Calculated properties

* ordered W₀.₂₅Mo₀.₇₅S₂ (Imm2, No. 44), under biaxial strain of +0.8% in the (010) plane: PBE+D3(BJ) (remark: doubtful) conduction-band effective mass 0.61 m₀
* orthorhombic lanthanum scandium oxide: DFT (PBE) conduction-band effective mass 1.25 m₀
* Al2 Ca1 O6 Zr1 (R32, No. 155): GLLB-SC conduction-band effective mass 1.89 m₀
* ordered W₀.₇₅Mo₀.₂₅O₃ (I4mm, No. 107), under biaxial strain of +0.75% in the (100) plane: DFT (PBE) (remark: doubtful: the gap is so narrow that the bands may be inverted) conduction-band effective mass 0.22 m₀
* Ca1 O6 Sr1 Ti2 (P4/mmm, No. 123), at a pressure of 6 GPa: RPBE conduction-band effective mass 0.56 m₀
* Cu2 In1 O4 Sc1 (C2/m, No. 12), under biaxial strain of +2% in the (010) plane: PBEsol+U conduction-band effective mass 0.44 m₀
* ordered Hf₀.₅Zr₀.₅O₂ (Pmmn, No. 59), under biaxial strain of +1.6% in the (001) plane: DFT (PBE) conduction-band effective mass 0.93 m₀
* In2BAlN4 (Cm): DFT (PBE) conduction-band effective mass 0.14 m₀
* Cd1 Mg1 O8 W2 (P2, No. 3), in the MgZnW₂O₈ lattice: DFT (PBE) conduction-band effective mass 2.21 m₀
* indium(II) sulfide, 2D sheet, -0.8% in-plane uniaxial strain perpendicular to the shortest lattice vector: r2SCAN+D4 conduction-band effective mass 0.26 m₀
* Al1 Cu4 Ga3 O8 (P3̄m1, No. 164): PBEsol+U conduction-band effective mass 0.49 m₀
* CaZn3O4 (Amm2), +2% biaxial strain in the (010) plane, other dimensions held: DFT-LDA conduction-band effective mass 0.23 m₀
* ordered RuGe₀.₂₅Si₀.₇₅ (R3, No. 146): r2SCAN meta-GGA (remark: doubtful: the gap is so narrow that the bands may be inverted) conduction-band effective mass 1.16 m₀
* sodium monosulfide (P6₃/mmc, No. 194), at a pressure of 8 GPa: DFT (PBE) conduction-band effective mass 0.26 m₀
* Ge1 Li2 O6 Te1 (R3, No. 146), +2% biaxial strain in (0001), no Poisson relaxation: LAK conduction-band effective mass 0.53 m₀
* MgZnO2 (P3m1): GLLB-SC conduction-band effective mass 0.33 m₀
* carbon dioxide (P6₂22, No. 180), at a pressure of 6 GPa: r2SCAN meta-GGA conduction-band effective mass 1.18 m₀
* titanium(IV) oxide (P6₂22, No. 180): DFT (PBE) conduction-band effective mass 1.19 m₀ [expt.: TiO2 (anatase, I41/amd): electron mass = 1 m_e (smallest effective mass, slightly oxygen-deficient)]
* LaAgTa2O7 (I-4m2), -2% uniaxial strain along [110]: r2SCAN+D3(BJ) conduction-band effective mass 0.54 m₀
* ferroelectric LiNbO3 (R3c), -3% uniaxial strain along [1-100], other dimensions held: DFT-LDA (remark: doubtful) conduction-band effective mass 1.11 m₀
* rock-salt silver monobromide (Fm3̄m, No. 225), +1% biaxial strain in (111), no Poisson relaxation: AM05 conduction-band effective mass 0.20 m₀ [expt.: unstrained AgBr (Fm-3m): electron mass = 0.215 m_e]
* In3 N8 Sc4 Y1 (Pm, No. 6), under biaxial strain of -1.6% in the (001) plane: r2SCAN meta-GGA (remark: doubtful) conduction-band effective mass 0.45 m₀
* zirconium orthogermanate (Pmn2₁, No. 31): r2SCAN meta-GGA conduction-band effective mass 0.42 m₀
* LiInO2 (P-6m2): DFT (PBE) conduction-band effective mass 0.16 m₀